Computed values

According to r2SCAN+rVV10, ErTmN2 in R-3m, No. 166 (remark: 4f moments left out) has a net spin moment of 0.0 Bohr magnetons per atom.
According to optB86b-vdW, lutetium oxide chloride in R-3m, No. 166 has a net spin moment of 0.0 Bohr magnetons per atom.
At the r2SCAN level, Ag2VO2(PO4) in C2/m shows a theoretical energy band gap of 2.0 eV.
According to PBE, Z-phase CrTaN in P4/nmm has a net spin moment of 0.0 Bohr magnetons per atom.
According to a study of an altermagnet's splitting in HSE06 (with r2SCAN+U's k-mesh correction), sodium tetrafluoroferrate(III) in P21212, No. 18 has a mean altermagnetic spin-splitting energy calculated with the HSE06 hybrid functional of 0.028 eV.
At the r2SCAN level, Zr2TcRu in Fm-3m, No. 225 shows a V/N of 17 Å3/atom.
According to r2SCAN+rVV10, Ba4Bi2O in I4mm has a formation energy from the elements of -1.7 eV per atom.
According to r2SCAN+U, scheelite-type CaMoO4 in I41/a has a net spin moment of 0.0 Bohr magnetons per atom.
According to r2SCAN, CsCuZnS2 in Cmme, No. 67 has a V/N of 25 Å3/atom.
According to r2SCAN, Li3ScO3 in P-31m, No. 162 has a formation energy from the elements of -2.6 eV per atom.
At the HSE06 level, KCu3O4 in P4/mmm, No. 123 shows a net spin moment of 0.0 Bohr magnetons per atom.
At the r2SCAN+U level, BaNi4O8 in R-3m, No. 166 shows a net spin moment of 0.0 Bohr magnetons per atom.
At the r2SCAN level, Sm2Au2CdH2 in P4/mbm (remark: 4f moments left out) shows a net spin moment of 0.0 Bohr magnetons per atom.
According to r2SCAN+U+rVV10, NaTiCl3 in Pnma has a V/N of 22 Å3/atom.
At the r2SCAN level, spinel CuInSnS4 in Imma, No. 74 shows a shear modulus of 35 GPa and a modulus of elasticity of 92 GPa.
According to r2SCAN+rVV10, Cs2CaS2 in R-3m, No. 166 has a formation energy from the elements of -1.5 eV per atom.
According to r2SCAN+rVV10, RuOF3 in Cmc21, No. 36 has a net spin moment of 0.0 Bohr magnetons per atom.
At the r2SCAN level, MgSO3·5H2O in P1, No. 1 shows a D_calc of 1.89 g cm⁻³, a formation energy ΔE_cp relative to the most competing phases of 43 meV/atom and a cohesive energy of the solid of 3.82 eV per atom.
At the r2SCAN level, La4Co2Cu5Si8 in P-42m, No. 111 shows a formation energy from the elements of -0.6 eV per atom.
According to r2SCAN, MgOsSn4 in I4/mcm, No. 140 has a compression modulus of 90 GPa.
At the r2SCAN level, SrRu2Si2 in I4/mmm, No. 139 (spin-unpolarized) shows a shear modulus of 68 GPa and a modulus of elasticity of 158 GPa.
Experiment gives MgMoO4·H2O (P-1) a volume of 11.79 Å³/atom (diffraction). At the r2SCAN level, MgMoO4·H2O in P-1 shows a V/N of 12 Å3/atom.
According to r2SCAN, RhO(OH) in P212121 has a D_calc of 6.89 g cm⁻³ and a cohesive energy of the solid of 4.38 eV per atom.
At the r2SCAN level, LuZrFe4 in F-43m, No. 216 shows a V/N of 15 Å3/atom.